## tetragonal BaMgGa3 [I-4m2, #119]
WC results
average DOS within approximately ±0.4 eV of the Fermi level: 0.352 states/eV per atom

## monoclinic CuSeO4 [C2/c, #15], substitutional Nb on the Se site (Nb(Se)), site fraction 1/6
r2SCAN results
calculated HOMO-LUMO energy gap ΔEHL: 0.000 eV

## SnI2O6F2 [P21], sheet, 2 layers
r2SCAN+D3(BJ) results
remark: doubtful
conduction band minimum below the vacuum level: 3.56 eV

## tetragonal LaVO4 [I41/amd]
HSE06 results
calculated largest eigenvalue gap in the neighborhood of the Fermi level: 4.546 eV
calculated HOMO-LUMO energy gap ΔEHL: 4.546 eV
measured: LaVO4 (monoclinic monazite, P21/c): band gap = 3.4 eV (powder, 300 K, diffuse reflectance)

## Ni2AuZn, (100) film, slab thickness of about 8 Å, surface indexed in the ordered cell
HSE06 results
remark: doubtful: the cells may be in different spin or electronic states, so their differences needn't come from the stated change
average DOS within approximately ±0.2 eV of the Fermi level: 0.505 states/eV per atom

## orthorhombic SrSc2S3O [Cmc2_1, #36]
r2SCAN results
density ρ: 3.511 g cm⁻³
mean NN distance: 2.418 Å
a: 3.633 Å
b lattice parameter: 11.74 Å
unit-cell parameter c: 12.85 Å
avg. distance from O to its 2 NNs: 2.155 Å

## rhombohedral La8As3PS4 [R-3m, #166]
HSE06 results
average DOS within approximately ±0.4 eV of the Fermi level: 0.313 states/eV per atom

## monoclinic Cu2ZnSnSe3Te [Cm, #8], substitutional Au on the Zn site (Au(Zn)), site fraction 1/4
N12 results
average DOS within approximately ±0.4 eV of the Fermi level: 0.267 states/eV per atom

## CrPt5, (010) film, ~12 Å thick
PBEsol+DMFT results
calculated VBM–CBM gap: 0.00 eV

## (11-20) trigonal MgBe2P2 surface [P-3m1, #164], t_film = 9.1 Å
HSE06 results
γ_surf: 0.94 J/m²

## akimotoite (MgSiO3) [R-3], Ir substituting for Mg, 1 in 14
LDA results
total spin moment ms of the cell: 0.999 μB

## (110) tetragonal WRu3Si2 surface [P4/mmm, #123], t_film = 8.1 Å
HSE06 results
remark: doubtful: it includes the strain energy of another functional's geometry
γ_surf: 2.52 J/m²

## (100) D0a TiCu3 surface, t_film = 4.3 Å
PBEsol results
workfunction: 4.33 eV

## monoclinic Mg2InAl3O8 [C2/m, #12], neutral Al-site vacancy (V(Al)) (6-fold site), 28 atoms/cell
B3PW91 results
calculated largest eigenvalue gap in the neighborhood of the Fermi level: 3.596 eV
calculated HOMO-LUMO energy gap ΔEHL: 0.000 eV
total spin moment ms of the cell: 3 μB
highest spin magnetic moment among all atomic sites: 0.564 μB

## monoclinic MnRh2TeO8 [P2/m, #10], neutral O-site vacancy (V(O)) (next to 1 Mn, 1 Rh and 1 Te), 24 atoms/cell
r2SCAN results
average outward displacement of the defect's nearest neighbors: 0.004 Å
maximum host-atom displacement: 0.214 Å

## trigonal RuNi [P3m1, #156], substitutional Cu on the Ni site (Cu(Ni)) (site 3 of 4), 25% Cu doping
r2SCAN results
average DOS within approximately ±0.4 eV of the Fermi level: 1.119 states/eV per atom

## Ca4AgCuN2 [Amm2], (110) surface, 7.1 Å film
PBEsol results
calculated VBM–CBM gap: 0.00 eV

## Co4PtNi [Pmm2], (110) surface, 6.2 Å film
HSE06 results
average DOS within approximately ±0.2 eV of the Fermi level: 0.284 states/eV per atom
spin polarization ratio near the Fermi energy: -14.46 %
highest spin magnetic moment among all atomic sites: 2.250 μB

## tetragonal Fe5GaP [P4/mmm, #123], substitutional Mn on the Fe site (Mn(Fe)) (12-fold site), site fraction 1/20
r2SCAN results
ΔE_sub: -0.17 eV

## monoclinic CaMg8Al4 [C2/m, #12], neutral interstitial Mg (Mg(i)), 26 atoms/cell
HSE06 results
average DOS within approximately ±0.4 eV of the Fermi level: 0.336 states/eV per atom

## (010) monoclinic W4Ni3 surface [Cm, #8], t_film = 5.3 Å
HSE06 results
remark: doubtful: the cells may differ in a second way, such as a distortion that only some of them made, so their differences needn't come from the stated change
workfunction: 4.26 eV

## (100) orthorhombic Ti5Cr surface [Cmmm, #65], t_film = 8.9 Å
PBEsol results
workfunction: 4.23 eV

## tetragonal Ba2UCuO6 [I4/m, #87], substitutional S on the O site (S(O)) (4-fold site), site fraction 1/18
HSE12s results
remark: doubtful
calculated largest eigenvalue gap in the neighborhood of the Fermi level: 2.325 eV
calculated HOMO-LUMO energy gap ΔEHL: 2.325 eV
total spin moment ms of the cell: 1 μB
highest spin magnetic moment among all atomic sites: 0.805 μB

## (100) monoclinic CaBiS2Cl surface [C2/m, #12], t_film = 6.6 Å
HSE06 results
conduction band minimum below the vacuum level: 3.74 eV

## tetragonal Mg2MnIr5B2 [P4/mbm, #127], substitutional Pd on the Ir site (Pd(Ir)) (4-fold site), site fraction 1/20
vdW-DF2 results
remark: not the ground state
average DOS within approximately ±0.4 eV of the Fermi level: 0.376 states/eV per atom
spin polarization ratio near the Fermi energy: 31.58 %
total spin moment ms of the cell: 12.88 μB
highest spin magnetic moment among all atomic sites: 3.043 μB

## Ti3Pd4Ag [Pmma], Zn substituting for Pd (site 2 of 2), 1 in 16
PBEsol results
average DOS within approximately ±0.4 eV of the Fermi level: 0.878 states/eV per atom
spin polarization ratio near the Fermi energy: 4.14 %
total spin moment ms of the cell: 2.814 μB
highest spin magnetic moment among all atomic sites: 0.341 μB

## hexagonal ZrCo3Si2 [P6/mmm, #191]
r2SCAN+rVV10 results
average DOS within approximately ±0.4 eV of the Fermi level: 0.557 states/eV per atom

## Ag8As [I4/mmm], Zn substituting for Ag (next to 11 Ag and 1 As), 1 in 24
PET-OMat-S (machine-learned potential) results
ΔE_sub: -0.13 eV

## rhombohedral TaTi3V6W2 [R3m, #160]
vdW-DF2 results
remark: doubtful: it includes the strain energy of another functional's geometry
enthalpy of formation: 0.03 eV/atom

## tetragonal CdZn4S4Se [I-4m2, #119]
PET-MAD-S 1.6 (machine-learned potential) results
bulk modulus K: 69 GPa

## orthorhombic Sr3Pd6Sn3As2P [Fmm2, #42]
PBEsol results
enthalpy of formation: -0.77 eV/atom

## (010) monoclinic Sc2V2O7 surface [C2/m, #12], t_film = 8.9 Å
HISS results
conduction band minimum below the vacuum level: 2.25 eV